First-principles data

Within DFT-HSE06, hexagonal Ge4HfPd6 (space group P-6m2) is found to have a volume of 15.8 Å³ per atom.
Within PET-OMat-S (machine-learned potential), InAl6BN8 (space group P3m1) is found to have a volume of 10.7 Å³ per atom.
Within MACE-MPA-0 (machine-learned potential), tetragonal Fe5Mn3 (space group I4/mmm) is found to have a volume of 11.2 Å³ per atom.
Within r²SCAN+D3(BJ), trigonal ordered InFeS0.5Te1.5 (space group P3m1) is found to have a volume of 29.2 Å³ per atom.
Within PET-OMat-S+D3(BJ) (machine-learned potential), rhombohedral ordered In0.75Ga0.25Te0.5Se0.5 (space group R3m) ((0001) biaxial strain, ε = +2.4%) is found to have a volume of 31.7 Å³ per atom.
tetragonal Al5Co2Ta (space group I4/mmm) was studied in DFT-PBEsol, where its volume equals 13.5 Å³ per atom.
Within DFT-PBEsol, rhombohedral CsCuF6 (space group R-3) ((10-10) biaxial strain, ε = +1%) is found to have a volume of 16.4 Å³ per atom.
monoclinic Cd2SSe3Te2Zn4 (space group Cm) ((001) biaxial strain, ε = -1%) was studied in PET-MAD-S 1.6 (machine-learned potential), where its volume equals 25.7 Å³ per atom.
Measurements on Cl4K2Zn (Pna21) find a volume of 28.69 Å³/atom (diffraction). monoclinic Cl4K2Zn (space group C2/m) was studied in DFT (LDA) (remark: doubtful: it relaxed to a cell whose proportions differ from the given one's by over 8%), where its volume equals 22.7 Å³ per atom.
Fe2CoMn3 (space group P2/m) was studied in CHGNet 0.3.0 (machine-learned potential), where its volume equals 10.6 Å³ per atom.
Within MACE-MPA-0 (machine-learned potential), orthorhombic Cr3Mo (space group Cmcm) is found to have a volume of 12.9 Å³ per atom.
Within DFT-PBEsol, tetragonal ordered Ta0.5Nb0.5W3 (space group P4/mmm) is found to have a volume of 16.0 Å³ per atom.